Crystal & Space group & Case & lab value & Method & Remark & Result \\
\hline
tetragonal Nb$_{5}$Fe & P4/mmm, No. 123 & -0.8% biaxial strain in the (001) plane & - & DFT (PBEsol) & - & volume 16.2 A^3/atom \\
MgIn2S4 & P-42m & - & - & PET-OMat-S (machine-learned potential) & - & ΔE$_{f}$ -0.81 eV/atom \\
triclinic MgCdGe$_{2}$P$_{3}$As & P1, No. 1 & - & - & HISS & - & hole effective mass m$_{h}$* harmonically averaged over directions 0.274 m_e; isotropic shear modulus μ (Hill approximation) 39.65 GPa; Hill-averaged Young's modulus 101.3 GPa; highest zone-center phonon frequency of the computed cell 403.1 1/cm; enthalpy of mixing ΔH$_{mix}$ from the C2 end members Cd$_{2}$Ge$_{2}$P$_{3}$As and Mg$_{2}$Ge$_{2}$P$_{3}$As -2.129 meV atom⁻¹; ν$_{H}$ 0.278 \\
chalcopyrite CuGaTe$_{2}$ & - & -1.5% uniaxial strain along [110] & unstrained CuGaTe2 (chalcopyrite, I-42d): a = 6.013, c = 11.93 Å (298 K), density 5.99 g/cm³ & HSE06 hybrid DFT & - & lattice constant a 6.018 Å; lattice parameter c 12.13 Å; crystal density 5.876 g/cm^3; mean nearest-neighbour (NN) spacing 2.596 Å; shortest bond length from Te to its first coordination sphere 2.584 Å; longest Te–X distance (X = first-shell neighbor) 2.642 Å \\
monoclinic LaAlSeS & Pm, No. 6 & - & - & PET-OMat-S (machine-learned potential) & - & ΔE$_{f}$ -1.39 eV/atom \\
V2PtGa & P4/mmm & - & - & MACE-MPA-0 (machine-learned potential) & - & isotropic shear modulus μ (Hill approximation) 60.94 GPa; Hill-averaged Young's modulus 163.1 GPa; C$_{11}$ 198.4 GPa; C$_{12}$ 161.3 GPa; C$_{13}$ 131.5 GPa; C$_{33}$ 272.6 GPa \\
trigonal CsTiO$_{6}$I & P312, No. 149 & -2% biaxial strain in the (0001) plane & - & PBEsol+DMFT & - & largest persistent d-electron local moment in the paramagnet 0.000 μB; maximum instantaneous local moment of a d shell 1.153 μB \\
rhombohedral Ca$_{2}$Rh$_{3}$As & R$\bar{3}$m, No. 166 & +1% biaxial strain in the (0001) plane & - & mBEEF & - & volume 17.7 A^3/atom \\
orthorhombic LaYRu$_{2}$Co$_{2}$B$_{4}$ & C222, No. 21 & +0.75% uniaxial strain along [100] & - & DFT (PBEsol) & - & volume 13.6 A^3/atom \\
Hg5S4Te & I-4m2 & - & - & DFT (PBEsol) & - & bulk elastic modulus 56 GPa \\
zincblende HgSe & - & -1% biaxial strain in the (110) plane & unstrained HgSe (F-43m): volume 27.98 Å³/atom (diffraction) & r2SCAN meta-GGA & - & volume 29.3 A^3/atom \\
monoclinic ordered Mg$_{0.5}$Cd$_{0.5}$Te & Cm, No. 8 & - & - & DFT (PBEsol) & - & ΔE$_{f}$ -0.60 eV/atom \\
rhombohedral Al$_{2}$NP & R3m, No. 160 & - & - & DFT (PBEsol) & - & isotropic shear modulus μ (Hill approximation) 53.03 GPa; Hill-averaged Young's modulus 137.4 GPa; C$_{11}$ 177.7 GPa; C$_{12}$ 62.94 GPa; C$_{13}$ 69.44 GPa; C$_{33}$ 271.0 GPa \\
triclinic Cs$_{2}$RbBi$_{3}$Te$_{2}$SSe$_{3}$ & P1, No. 1 & - & - & DFT (PBEsol) & - & bulk elastic modulus 31 GPa \\
monoclinic CsAlSe$_{3}$ & Cc, No. 9 & - & - & HSE06 hybrid DFT & - & min. optical phonon freq. at Γ (imag. as negative) 22.40 1/cm \\
monoclinic SiO$_{2}$ & C2, No. 5 & -0.75% uniaxial strain along [100] & unstrained SiO2 (P3221): volume 12.54 Å³/atom (diffraction) & Tersoff (force field) & - & volume 18.7 A^3/atom \\
hexagonal CrAs$_{2}$ & P6$_{3}$/mmc, No. 194 & - & - & PET-OMat-S (machine-learned potential) & - & isotropic shear modulus μ (Hill approximation) 30.76 GPa; Hill-averaged Young's modulus 82.87 GPa; C$_{11}$ 96.11 GPa; C$_{12}$ 64.90 GPa; C$_{13}$ 74.93 GPa; C$_{33}$ 278.5 GPa \\
BaSrPdAg & Amm2 & - & - & HSE06 hybrid DFT & - & bulk elastic modulus 28 GPa \\
orthorhombic CaPb$_{3}$Se$_{4}$ & Cmmm, No. 65 & - & - & DFT (PBEsol) & - & volume 27.8 A^3/atom \\
tetragonal HfSnO$_{4}$ & I4$_{1}$/a, No. 88 & - & - & LC-ωPBE & doubtful: the cell and its end members may not have kept one structure & enthalpy of mixing ΔH$_{mix}$ from the P42/nmc end members HfO$_{2}$ and SnO$_{2}$ -33.54 meV atom⁻¹ \\
tetragonal BeLi$_{2}$Cl$_{4}$ & I$\bar{4}$2m, No. 121 & on the lattice of BeLi2Br4 & - & HSEsol & - & calculated lowest direct band-gap energy E$_{dir}$ 7.061 eV \\
hexagonal NiGaO$_{3}$ & P6$_{3}$/mmc, No. 194 & - & - & DFT (PBEsol) & - & lattice constant a 3.133 Å; lattice parameter c 11.59 Å; crystal density 5.945 g/cm^3; mean nearest-neighbour (NN) spacing 1.928 Å \\
MgTi2Pd3 & P4/mmm & on the lattice of MgSc2Pd3 & - & DFT (PBEsol) & - & ρ$_{0λ}$ averaged over transport directions 9.715 10⁻¹⁶ Ω m²; basal-plane ρλ 9.636 10⁻¹⁶ Ω m²; ρλ along the c-axis 9.876 10⁻¹⁶ Ω m² \\
TiSSe & R-3m & - & - & HSE06+D3(BJ) & - & volume 19.4 A^3/atom \\